First-principles data

Calculations on LiAgFeBr5 (C2/c) with r2SCAN+U+rVV10 yield a mean spins with what they induce (Fe) of 5 μB.
Calculations on NpBPO (Pmc21, No. 26) with DFT (r2SCAN) yield a states at the Fermi level of 0.12 per eV per atom.
Calculations on RuCoMnGe (F-43m, No. 216) with DFT (r2SCAN) yield a bulk modulus of 196 GPa.
With r2SCAN + SOC, we obtain for ZnCaLi2F6 (R3, No. 146) a r2SCAN gap with the coupling of 6.45 eV.
Calculations on WUB4 (Cmmm, No. 65) with DFT (r2SCAN) yield a shear modulus of 205 GPa, a Young's modulus of 479 GPa, a Poisson ratio of 0.17, a density of 12.2 g/cm³, a hydrostatic bulk modulus of 240 GPa and a universal anisotropy index of 0.30.
With r2SCAN+rVV10, we obtain for NpTb3Cs3S8 (R-3m, No. 166) an energy of formation of -2.10 eV/atom.
With DFT (r2SCAN), we obtain for Co4GeB (Pnma) an energy of formation of -0.05 eV/atom.
With r2SCAN+U, we obtain for KFe3C4O12 (C2, No. 5) an electron density of states mass of 20 m_e, an effective density of conduction states at 300 K of 2.2e+21 per cm³, a distance to the next conduction band of its spin of 0.06 eV, a hole mass of 45 m_e, a hole density of states mass of 17 m_e and an effective density of valence states at 300 K of 1.8e+21 per cm³.
Calculations on Zn9Ni2Sc3 (Immm, No. 71) with DFT (r2SCAN) yield a colour CIELAB (L*) of 79, a colour CIELAB (a*) of 4, a colour CIELAB (b*) of 3 and a colour CIELAB (C*) of 5.
Calculations on AlSrGeH (P3m1, No. 156) with DFT (r2SCAN) yield a bulk over shear modulus of 1.23, a longitudinal sound speed of 5.27 km/s, a transverse sound speed of 3.29 km/s, a mean sound speed of 3.62 km/s, a Debye temperature of 401 K and a minimum lattice thermal conductivity of 0.91 W/(m K).
With DFT (r2SCAN), we obtain for Al4Ga2Zn (P21/m, No. 11) a nearest neighbours (Ga–Al) of 2.64 Å, a nearest neighbours (Zn–Ga) of 2.66 Å and a nearest neighbours (Zn–Al) of 2.70 Å.
Calculations on Sn6Fe6Mg (P6/mmm, No. 191) with DFT (r2SCAN) yield an interband ε2 (3 eV) of 20 and an interband ε2 (5 eV) of 10.
Calculations on GaNi2La2 (P4/mbm, No. 127) with DFT (r2SCAN) yield a mean Bader charge (La) of 1.24 e, a mean Bader charge (Ni) of -0.88 e and a mean Bader charge (Ga) of -0.73 e.
With DFT (r2SCAN), we obtain for Pt6La5Ca (Immm, No. 71) a mean Bader charge (Ca) of 1.38 e, a mean Bader charge (La) of 1.53 e and a mean Bader charge (Pt) of -1.51 e.
Calculations on ScMnBa2Se5 (Cmc21, No. 36) with r2SCAN+rVV10 yield a states at the Fermi level per eV per atom of its element (Ba 5d) of 0.037, a states at the Fermi level per eV per atom of its element (Mn 3d) of 0.46, a states at the Fermi level per eV per atom of its element (Sc 3d) of 0.044 and a states at the Fermi level per eV per atom of its element (Se 4p) of 0.36.
With DFT (r2SCAN), we obtain for CuNi2Sc (P4/mmm, No. 123) an interband ε2 (0.5 eV) of 6.7, an interband ε2 (0.75 eV) of 21, an interband ε2 (1 eV) of 29, an interband ε2 (1.25 eV) of 42, an interband ε2 (1.5 eV) of 58 and an interband ε2 (2 eV) of 33.
With r2SCAN+rVV10, we obtain for AlAg2Te3 (Cc, No. 9) (remark: metallic, and in good metals electrons carry most of the heat) a bulk over shear modulus of 6.30, a longitudinal sound speed of 3.24 km/s, a transverse sound speed of 1.17 km/s, a mean sound speed of 1.33 km/s, a Debye temperature of 127 K and a minimum lattice thermal conductivity of 0.32 W/(m K).
With hybrid DFT (HSE06), we obtain for GaLuO3 (P63cm, No. 185) a calculated least direct gap of 4.64 eV, a calculated band gap with spin-orbit coupling of 4.60 eV and a calculated least direct gap with spin-orbit coupling of 4.62 eV.
With DFT (r2SCAN), we obtain for TiCa6O8 (Fm-3m, No. 225) a mean electron mass of 2.50 m_e.
With r2SCAN shifted to the HSE06 gap, we obtain for GaSrSiH (P3m1, No. 156) a calculated onset above band gap of 0.77 eV, an onset of direct absorption at 10 per μm of 2.16 eV, a direct absorption at 589 nm of 7.0 per μm and an efficiency of an ideal solar cell 0.5 μm thick by direct absorption of 12.7 %.
With DFT (r2SCAN), we obtain for Zn4Ni5Co (P4/mmm, No. 123) an electrons per atom (filled shells, Co 3d) of 7.7, a band centre from the Fermi level (filled shells, Co 3d) of -3.14 eV, an electrons per atom (filled shells, Ni 3d) of 9.0, a band centre from the Fermi level (filled shells, Ni 3d) of -1.89 eV, an electrons per atom (filled shells, Zn 3d) of 10 and a band centre from the Fermi level (filled shells, Zn 3d) of -7.48 eV.
Calculations on CuNaSe (P4/nmm, No. 129) with DFT (r2SCAN) yield a quadrupole coupling size (Cu) of 1.90 MHz, a highest NQR line (Cu) of 0.951 MHz, a field gradient Vzz (Se) of 4.48 ×10²¹ V/m² and a field gradient's asymmetry (Se) of 0.00.
Calculations on Zn2Co4Fe2C (I4/mmm, No. 139) with DFT (r2SCAN) yield a permittivity at 633 nm (ε1) of -2.7 and a permittivity at 633 nm (ε2) of 20.
With DFT (r2SCAN), we obtain for Rh6ScGe4 (P-6m2, No. 187) a mean interband ε2 from 800 to 2500 nm of 39.
With r2SCAN+rVV10, we obtain for SnCu2BaSeS3 (P1, No. 1) an elastic constant (C24) of 4.2 GPa, an elastic constant (C25) of 0.3 GPa, an elastic constant (C26) of 3.5 GPa, an elastic constant (C34) of 12.1 GPa, an elastic constant (C35) of -0.9 GPa and an elastic constant (C36) of -0.6 GPa.
Calculations on AuCuTiHf (P4mm, No. 99) with DFT (r2SCAN) yield a mean Bader charge (Hf) of 0.67 e, a mean Bader charge (Ti) of 1.06 e, a mean Bader charge (Cu) of -0.53 e and a mean Bader charge (Au) of -1.20 e.
Calculations on MnAl2Sb2P6O24 (R-3, No. 148) with r2SCAN+U yield a calculated least direct gap of 4.21 eV and a calculated band gap with spin-orbit coupling of 4.21 eV.
Calculations on ThPoO (P4/nmm, No. 129) with hybrid DFT (HSE06) yield a calculated least direct gap of 1.13 eV, a calculated band gap with spin-orbit coupling of 0.33 eV and a calculated least direct gap with spin-orbit coupling of 0.33 eV.
In experiments on VFeO4 (Cmcm), the volume is 11.86 Å³/atom (diffraction). With r2SCAN+U, we obtain for CrVO4-type VFeO4 a volume of 11.9 Å³/atom.
Calculations on Mo2MnFe5B2 (P4/mbm) with DFT (r2SCAN) yield a states at the Fermi level of 0.73 per eV per atom.
With DFT (r2SCAN), we obtain for Au6InAl (C2/m) a calculated band gap with spin-orbit coupling of 0.00 eV.
Calculations on Os2Cs4OCl10 (Pbca, No. 61) with r2SCAN+rVV10 yield a calculated least direct gap with spin-orbit coupling of 0.69 eV.